DFT results

Li3BN2 (space group P21/c) by r2SCANh => formation enthalpy -1.0 eV per atom [lab value: Li3BN2 (phase not stated): formation enthalpy = -534.5 kJ/mol (298 K, oxide melt solution calorimetry)]
AcMnSi (space group P6_3/mmc) by r2SCAN => average volume per atom 25 A^3/atom
cesium tetrafluoroberyllate (space group Pnma) by r2SCAN => ρ 4.35 g/cm3, formation energy with respect to competing phases -39 meV atom⁻¹, cohesive energy per atom 4.53 eV per atom
potassium tetrachlorocobaltate(II) (space group P2_1/m) by r2SCAN+U => formation enthalpy -1.8 eV per atom
Fe2SiO4 (space group Imm2) by r2SCAN => ρ 4.94 g/cm3, cohesive energy per atom 5.65 eV per atom, DOS at the Fermi level 0.067 per eV per atom [lab value: Fe2SiO4 (olivine, Pnma): density = 4.39 g/cm³ (298 K)]
Cs4BiMgCl3 (space group P4/nmm) by r2SCAN+rVV10 => average volume per atom 41 A^3/atom
Lu3UN4 (space group I4/mmm) by r2SCAN => theoretical Eg 0.0 eV
Bi2GaAlO6 (space group Cm) by HSE06 => theoretical smallest valence-to-conduction band separation at the same k-point 3.78 eV
RbInGeTe4 (space group I-4) by r2SCAN => ρ 4.57 g/cm3, formation energy with respect to competing phases 31 meV atom⁻¹, cohesive energy per atom 2.81 eV per atom
ZrCuSiAs (space group P4/nmm) by r2SCAN => bulk modulus K 133 GPa
Cs2TlCrSe3 (space group C2/m) by PBE => average volume per atom 43 A^3/atom
rubidium manganese bromide (space group P6_3/mmc) by r2SCAN+U => average volume per atom 32 A^3/atom [lab value: volume = 31.55 Å³/atom (diffraction)]
SrNi2As2 (space group I4/mmm) by r2SCAN => net spin moment 0.0 μ_B/atom
beryllium silicon nitride (space group P3m1) by r2SCAN => net spin moment 0.0 μ_B/atom
elpasolite K2NaFeF6 by HSE06 => theoretical Eg 5.4 eV
Hf4Nb2O13 (space group Ima2) by HSE06 => theoretical smallest valence-to-conduction band separation at the same k-point 3.56 eV, ρ 9.17 g/cm3, formation energy with respect to competing phases 30 meV atom⁻¹
lithium tetrafluoroberyllate (space group Fd-3m) by r2SCAN => ρ 2.85 g/cm3, formation energy with respect to competing phases 11 meV atom⁻¹, cohesive energy per atom 4.82 eV per atom
LaPd2In (space group Fm-3m) by r2SCAN => average volume per atom 21 A^3/atom [lab value: LaPd2In (P63/mmc): volume = 21.84 Å³/atom (293 K, diffraction)]
USbAs (space group P4/nmm) by r2SCAN+rVV10 => formation enthalpy -0.7 eV per atom
K2NaGaP2 (space group Ibam) by r2SCAN+rVV10 => formation enthalpy -0.6 eV per atom
cesium orthoarsenate (space group I-43m) by r2SCAN => net spin moment 0.0 μ_B/atom
PrAuAs2 (space group Cmce) by HSE06 (remark: 4f levels left out) => theoretical Eg 0.0 eV
RbBaSb (space group P6_3/mmc) by r2SCAN+rVV10 => formation enthalpy -1.0 eV per atom
CsTiI3 (space group P6_3/mmc), bands: r2scan by constrained RPA (on r2SCAN's bands without spin) => on-site Coulomb repulsion U in the frontier d bands from constrained RPA 3.5 eV, cRPA Hund's coupling J for the frontier d bands 0.34 eV, cRPA U/W ratio of the frontier d bands 1.14, ratio (cost of electron transfer between two ions)/(orbital broadening by hopping) 4.00